DFT results

We ran HISS on the (100) facet of LiBaBi [P4/nmm] (14.9 Å thick) and found that its calculated energy gap is 1.3 eV.
When VPt₄ [I4/m] is calculated with HSE06, the calculated energy gap is 0.0 eV.
When the (010) facet of NiCu₂Sn₄ [C2/m] (8.2 Å thick) is calculated with HSE12, the calculated energy gap is 0.0 eV.
When the (0001) facet of Co₂GaGe₂ [P3̄m1] (14.1 Å thick) is calculated with rMS-RPBEl, the calculated energy gap is 0.0 eV.
We ran GAM on the (010) facet of RbLiCd₃O₄ [Cm] (3.7 Å thick) and found that its calculated energy gap is 1.4 eV.
We ran r²SCAN+D3(BJ) on AlGaO₃ [P6₁] and found that its calculated energy gap is 4.2 eV. Experiment gives AlGaO3 (alloy, R-3c) a band gap of 6.45 eV (film, XPS energy-loss onset).
When ordered In₀.₂₅Ga₀.₇₅Se₀.₇₅S₀.₂₅ [Pm] is calculated with r²SCAN+D4+SOC, the calculated energy gap is 1.4 eV.
We ran WC on the (112̄0) facet of KCaBr₃ [R3̄] (7.6 Å thick) and found that its calculated energy gap is 4.3 eV.
We ran HSE06+D3(BJ) on PdSnSe4 [P2/m] and found that its calculated energy gap is 0.0 eV.
When the (010) facet of Y₅ZrN₆ [C2/m] (10.2 Å thick) is calculated with HSE06, the calculated energy gap is 0.0 eV.
We ran r²SCAN+rVV10+SOC on the (112̄0) facet of ordered TiW₀.₅Mo₀.₅C₂ [R3m] (6.1 Å thick) and found that its calculated energy gap is 0.0 eV.
We ran LDA on BaSrPdAg [F4̄3m] and found that its calculated energy gap is 0.0 eV.
We ran HSE03+SOC on a (110) surface slab of MgYPt₂ (thickness of about 7 Å, with substitution of the outermost Mg by In) and found that its calculated energy gap is 0.0 eV.
We ran HISS+SOC on Mg3Y3Pt2Al [P-62m] and found that its calculated energy gap is 0.0 eV.
We ran N12-SX on HfZr2Se3Te3 [Cm] and found that its calculated energy gap is 0.0 eV.
When LaAlWO6 [P312] is calculated with r²SCAN+D3(BJ), the calculated energy gap is 3.5 eV.
We ran r2SCAN on the (110) facet of FeCuO [P4/nmm] (8.0 Å thick) (remark: not the ground state) and found that its calculated energy gap is 0.0 eV.
We ran HSE06 on the (100) surface of SrAu5Ga [I-4m2] (7.1 Å film) and found that its calculated energy gap is 0.0 eV.
We ran r2SCAN on Pb₅MgTe₃Se₃ [P4/mmm] and found that its calculated energy gap is 0.5 eV.
When the (112̄0) facet of BaIrIn₂ [R3m] (4.7 Å thick) is calculated with HSE06, the calculated energy gap is 0.0 eV.
We ran HSE06 on the (010) facet of InGa₄AlSb₆ [Cm] (6.5 Å thick) and found that its calculated energy gap is 1.2 eV.
When the (010) facet of Ca₃Ag₂Ge₄ [C2/m] (8.7 Å thick) is calculated with BEEF-vdW, the calculated energy gap is 0.0 eV.
We ran r2SCAN on CoCu₂Al₄ [C2/m] and found that its calculated energy gap is 0.0 eV.
We ran r²SCAN+D3(BJ) on HgTcF6 [C2/m] (remark: doubtful: the cells may be in different spin or electronic states, so their differences needn't come from the stated change) and found that its calculated energy gap is 0.0 eV.